Computed values

r2SCAN+D3(BJ) run on HfBaN2 (space group I-42d) finished: theoretical band gap = 2.7 eV; vs experimental value: HfBaN2 (P4/nmm): band gap = 2.17 eV (polycrystal, optical absorption edge)
AM05 run on Ni4PdCr (space group F-43m) (remark: not the ground state) finished: net moment = 0.3 μB/atom
SCAN run on Mg3K2GeP4 (space group C222) finished: theoretical band gap = 1.1 eV
HSE06 run on GaAgCoSe2S (space group P1) (remark: not the ground state) finished: largest spin moment on one atom = 2.591 μB